* intermetallic Ag2CuIn3Sn2 (Pm, #6): TPSS (remark: doubtful: it includes the strain energy of another functional's geometry) E_f 0.06 eV per atom
* Ca3SiS (P3m1, #156): HSE06 computed band gap 1.46 eV
* ZnO (F-43m): PBEsol shear modulus (VRH average) 39.65 GPa, aggregate Young's modulus Y (VRH) 109.0 GPa, stiffness matrix element C11 170.7 GPa, stiffness matrix element C12 132.5 GPa, stiffness matrix element C44 64.35 GPa; vs experimental value: ZnO (P63mc): shear modulus = 44.2 GPa, Young's modulus = 123.6 GPa (single crystal, 298 K)
* In3GaAs4 (P-43m), +0.8% uniaxial strain along [111]: vdW-DF-cx computed band gap 0.00 eV; vs experimental value: unstrained In0.75Ga0.25As (alloy, F-43m): band gap = 0.57 eV (12 K, band-to-band photoluminescence peak)
* W2SeS3, sheet: HSE06@PBE computed lowest direct band-gap energy E_dir 2.414 eV
* Ni4SiPd3 (Pm, #6), alternating spin-up and spin-down (010) planes: PBEsol density of electronic states g(E) within roughly 0.2 eV on either side of the Fermi level 1.300 states/eV per atom, total energy relative to the FM-initialised calculation 0.61 meV per Ni atom
* indium gallium arsenide InGaAs2 (P3m1, #156), biaxially strained by +1.6% in the (0001) plane, cell otherwise fixed: GFN1-xTB (tight binding) lowest zone-center optical phonon frequency (negative if imaginary) 19.82 cm⁻¹
* titanium chromium aluminum carbide Ti3Cr3Al2C4 (P-3m1, #164): PBEsol V/N 11.0 Å³ per atom
* BFO (BiFeO3) (R3c, #161): SevenNet-l3i5 (machine-learned potential) V/N 12.9 Å³ per atom; vs experimental value: volume = 12.47 Å³/atom (295 K, diffraction)
* BiSbTe3, 2D slab, in-plane strain: +3%, biaxial: PBEsol me* 0.08 m₀
* Sn2GeSiO8 (Pm, #6), biaxially strained by +1.5% in the (001) plane, cell otherwise fixed: PBE+D3(BJ) me* 0.18 m₀
* Sr2CuO3 (Immm), -0.75% uniaxial strain along [010]: PBE density of electronic states g(E) within roughly 0.2 eV on either side of the Fermi level 0.124 states/eV per atom, total energy per atom referenced to zero strain 0.444 meV/atom
* intermetallic K3Na3Bi2 (P-6m2, #187): PET-OMat-S (machine-learned potential) stiffness matrix element C11 17.52 GPa, stiffness matrix element C12 17.34 GPa, stiffness matrix element C13 4.35 GPa, stiffness matrix element C33 25.87 GPa, stiffness matrix element C44 3.72 GPa
* tin(II) sulfide (SnS) (Fm-3m, #225), cell parameters taken from SnSe: PBEsol+SOC (remark: doubtful: the gap is so narrow that the bands may be crossed or inverted) computed lowest direct band-gap energy E_dir 0.107 eV; vs experimental value: unstrained SnS (orthorhombic, Pnma): smallest direct gap = 1.3 eV (bulk)
* VPbPCl, sheet: PBE (remark: doubtful) density of electronic states g(E) within roughly 0.2 eV on either side of the Fermi level 0.342 states/eV per atom
* tantalum(V) oxide (Ta2O5) (Cmmm, #65), biaxially strained by +2% in the (100) plane: PET-OMat-S+D3(BJ) (machine-learned potential) total energy per atom referenced to zero strain 15.93 meV/atom, average in-plane stress (tensile positive) 8.818 GPa